Computed values

Task: estimate the r2SCAN+rVV10 result for AgAlSnSe<sub>4</sub> (I-4, #82) (elements: metals).
Answer: energy of the cheapest swap of two unlike atoms 0.21 eV

Task: estimate the r2SCAN+rVV10 result for maslovite (BiPtTe).
Answer: density 11.80 g/cm³, energy above competing phases -14 meV/atom, cohesive energy 4.09 eV/atom and states at Fermi level 0.46 per eV per atom
As measured, BiPtTe (maslovite, Pa-3) has a density of 11.81 g/cm³ (calculated from X-ray cell).

Task: estimate the r2SCAN+U result for BaNi2(AsO4)2 (R-3).
Answer: largest atomic moment 1.71 μB, magnetisation 0.00 T and lead of parallel spins over the best other order -4 meV per magnetic atom
As measured, BaNi2(AsO4)2 (R-3) has an ordered moment of 2 μB (for Ni, 4.2 K, neutron diffraction).

Task: estimate the r²SCAN result for Au<sub>2</sub>Al (Pnma, #62).
Answer: bulk modulus 137 GPa

Task: estimate the r²SCAN result for the (301) surface of Co<sub>8</sub>Ir (I4/mmm, #139).
Answer: surface energy 2.30 J/m2

Q: What does r2SCAN+rVV10 give for TaMoReS6 (P1)?
A: The exfoliation energy is 22.4 meV/Å² and the exfoliation energy without the dispersion term is 3.15 meV/Å².

Q: What does HSE06 give for Ba(N<sub>3</sub>)Cl (P2<sub>1</sub>/m, #11)?
A: The volume is 19.7 Å³/atom.

Task: estimate the r²SCAN result for Sc5Co2In4 (Pbam).
Answer: elongation of the equilibrium shape 1.04, flatness of the equilibrium shape 1.02, share of the equilibrium shape on its main form of face 16 %, mean surface energy of the equilibrium shape 1.34 J/m², formation energy of a 5 nm particle -0.280 eV per atom and sphericity of the equilibrium shape 0.96

Q: What does r²SCAN give for Sr24HoIr7O48 (P-1)?
A: The shear modulus is 46 GPa and the Young's modulus is 120 GPa.

Task: estimate the r²SCAN result for the (11-20) surface of LiNbO3-type ZnSnO3 (R3c).
Answer: ionization energy 7.21 eV

Task: estimate the HSE06 result for Ag2MgGeTe4 (I-4).
Answer: calculated least direct gap 1.08 eV

Task: estimate the r2SCAN+D4 result for Y6C2N (C2/m).
Answer: largest atomic moment 0.04 μB, magnetisation 0.06 T and size of the spin polarisation at Fermi level 5 %

Task: estimate the derived from HSE06, and from the study of a defect (r2SCAN, against HSE06's band edges, with one trapped carrier's self-interaction removed) result for In on the Zn site (In<sub>Zn</sub>) in Zn<sub>3</sub>TeS<sub>2</sub> (Cc, #9).
Answer: formation energy of the ionised donor at the conduction-band bottom 1.84 eV

Task: estimate the r2SCAN+rVV10 result for the neutral Se vacancy (V<sub>Se</sub>) in HgCd<sub>2</sub>Se<sub>3</sub> (Cc, #9) (selenium chemical potential at its upper limit).
Answer: formation energy 2.02 eV

Q: What does HSE06 give for Nd<sub>4</sub>PdO<sub>7</sub> (P-1, #2) (remark: 4f levels left out)?
A: The calculated band gap is 2.68 eV.

Q: What does r²SCAN give for CsKSnS3 (C2/m)?
A: The binding energy of a hydrogen-like donor is 140.3 meV, the orbital radius of a hydrogen-like donor is 6.6 Å and the static permittivity that screens a point charge is 8.9.